First-principles data

We ran LDA on Fe3Ge (No. 225) ((110) biaxial strain, ε_∥ = +3%, ε_⊥ = 0) and found that its net magnetization is 1.40 μB/atom. Experimentally, unstrained Fe3Ge (Fm-3m) has a saturation moment per atom of 1.323 μB (saturation magnetisation).
When S3SeVZr (No. 156) is calculated with rev-vdW-DF2, the net magnetization is 0.17 μB/atom.